At the LDA level, BeMnSe2 (P-4m2) shows a magnetic moment per atom of 1.2 μ_B/atom.

According to r2SCAN, Co4Ga3V (I4/mmm) has a magnetic moment per atom of 0.3 μ_B/atom.

According to r2SCAN, NiPt (11-20) (P3m1) (slab thickness = 8.0 Å) has a magnetic moment per atom of 0.7 μ_B/atom.

According to PBEsol, CrRh3 (Pm-3m) has a magnetic moment per atom of 0.3 μ_B/atom.

According to r2SCAN, BiCa2MnO6 (010) (C2/m) (slab thickness = 8.3 Å) (remark: not the ground state) has a magnetic moment per atom of 0.3 μ_B/atom.

According to PBEsol, a film with its surfaces parallel to the (100) planes of Sc3SeSi (approximately 15 Å thick, indexed in the ordered unit cell, with Fe on the outermost Sc sites) has a magnetic moment per atom of 0.1 μ_B/atom.

According to r2SCAN, Co3Fe2Ni2 (11-20) (R3m) (slab thickness = 6.2 Å) has a magnetic moment per atom of 1.9 μ_B/atom.

According to r2SCAN, B2 neptunium monotelluride (110) (slab thickness = 10.4 Å) has a magnetic moment per atom of 2.5 μ_B/atom.

At the LDA level, GaMn2Zn (Fm-3m) shows a magnetic moment per atom of 1.3 μ_B/atom.

According to r2SCAN, BaCoO5Ru (C2/c) (remark: doubtful) has a magnetic moment per atom of 0.1 μ_B/atom.

In experiments on GdNi4Si (Cmmm), the saturation moment per atom is 1.2 μB (powder, 5 K, magnetisation in 50 kOe). According to HSE06, GdNi4Si (Cmmm) has a magnetic moment per atom of 1.1 μ_B/atom.

At the HSE06 level, GeMnSr (100) (P4/nmm) (slab thickness = 7.9 Å) shows a magnetic moment per atom of 1.0 μ_B/atom.

At the PBEsol level, FeNiVZn3 (I4/mmm) (remark: doubtful) shows a magnetic moment per atom of 0.4 μ_B/atom.

According to HSE06, CoHfInNi (110) (F-43m) (slab thickness = 8.7 Å) has a magnetic moment per atom of 0.3 μ_B/atom.

At the HSE03 level, IrMnTi4 (P4/mmm) shows a magnetic moment per atom of 0.0 μ_B/atom.

According to vdW-DF-C09, the (010) surface of Na2CrF4 (P21/c) (14.0 Å film) has a magnetic moment per atom of 0.6 μ_B/atom.

According to PBEsol, CoCu3 (R-3m) has a magnetic moment per atom of 0.3 μ_B/atom.

According to WC, HoMgSn (I4/mmm) has a magnetic moment per atom of 1.2 μ_B/atom.

According to EV93, an atomically thin sheet of copper germanate (C2/m) (2L) (remark: not the ground state) has a magnetic moment per atom of 0.2 μ_B/atom.

At the PBEsol level, ScMnRh2 (Fm-3m) shows a magnetic moment per atom of 1.1 μ_B/atom.

In the lab, EuGe2Zn2 (I4/mmm) shows a saturation moment per atom of 1.32 μB (powder, in a saturating field, 2 K, magnetization at 5.5 T). At the mBEEF level, EuGe2Zn2 (I4/mmm) shows a magnetic moment per atom of 1.4 μ_B/atom.

At the HSE06+SOC level, AlMnSi (110) (I4mm) (slab thickness = 4.2 Å) shows a magnetic moment per atom of 1.0 μ_B/atom.

At the r2SCAN level, Co3Ru (10-10) (P-3m1) (slab thickness = 6.7 Å) shows a magnetic moment per atom of 1.4 μ_B/atom.

At the HSE06 level, Co5Ge3 (10-11) (P6_3/mcm) (slab thickness = 7.4 Å) shows a magnetic moment per atom of 1.0 μ_B/atom.

At the r2SCAN level, the (110) surface of UAs (Pm-3m) (9.8 Å film) shows a magnetic moment per atom of 1.5 μ_B/atom.

At the r2SCAN level, Co6NiRh (P4/mmm) shows a magnetic moment per atom of 1.6 μ_B/atom.

At the r2SCAN level, Mn2Pd3Cu (P4/mmm) (remark: not the ground state) shows a magnetic moment per atom of 1.5 μ_B/atom.

According to MS2, Hf3V (Fm-3m) has a magnetic moment per atom of 0.4 μ_B/atom.

According to HSE06, Br6CsDyLiRb (Pmmm) has a magnetic moment per atom of 0.5 μ_B/atom.

At the PBEsol+SOC level, CeNiZn (10-10) (P-62m) (slab thickness = 5.9 Å) shows a magnetic moment per atom of 0.2 μ_B/atom.

At the r2SCAN level, a film with its surfaces parallel to the (100) planes of Ni7Pd5 (~12 Å slab cut parallel to {10-12} of the hexagonal parent structure, with Fe occupying the outermost Pd sites) shows a magnetic moment per atom of 0.9 μ_B/atom.

According to HISS, a film with its surfaces parallel to the (110) planes of Ta8Zn (ca. 14 Å thick, outermost tantalum exchanged for titanium) has a magnetic moment per atom of 0.8 μ_B/atom.